Simulation summary

## CeNi2Ge2 (I4/mmm), (100) surface, 8.2 Å film
SevenNet-0 (machine-learned potential) results
specific surface energy: 1.0 J m-2

## MoTi (Pm-3m), (110) face, thickness t = 6.6 Å
WC results
remark: doubtful: it includes the strain energy of another functional's geometry
specific surface energy: 2.4 J m-2

## zinc-blende GaN
GFN1-xTB (tight binding) results
cell volume per atom: 13 Å3/atom
measured: GaN (P63mc): volume = 11.52 Å³/atom (diffraction)

## Ni3Fe (I4/mmm), (100) surface, 3.5 Å film
PW91 results
remark: doubtful: it includes the strain energy of another functional's geometry
specific surface energy: 2.6 J m-2

## β-AuSe (C2/m), Hg_Au (4-fold site), substitution level 1/16
PBE+D3(BJ) results
unit-cell edge length a: 7.620 angstrom
b lattice parameter: 3.780 angstrom
cell length c: 6.558 angstrom
mean dopant-site bond length (CN = 4): 2.708 angstrom
relative variation of the volume per atom: -0.355 %

## Al3AsSb2 (Imm2), (010) surface, 19.1 Å film
PBE+D3(BJ) results
conduction band minimum below the vacuum level: 4.2 eV

## ZnSiN2 (P3m1), (11-20) surface, 6.1 Å film
PBEsol results
calculated minimum direct energy gap: 1.341 eV

## InSe (R3m), sheet, 1L
LDA results
conduction band minimum below the vacuum level: 4.7 eV
measured: InSe (layered, R3m): electron affinity = 4.45 eV (few layers)

## pyrite-type PdSb2, (001) face, thickness t = 12.9 Å
PBE results
work function: 4.4 eV

## Hf2ZrCN2 (Imm2), neutral N_C, 30-atom simulation cell, with respect to the elemental phases
PET-OMat-S (machine-learned potential) results
ΔEf: -1.4 eV

## MnFe6 (C2/m)
SevenNet-0 (machine-learned potential) results
remark: without LO-TO splitting
top zone-centre optical mode: 251 cm^-1

## TiMoAl6 (C2/m), vanadium substituting for Mo, substitution level 1/6
PBEsol results
energy of substitution: 0.1 eV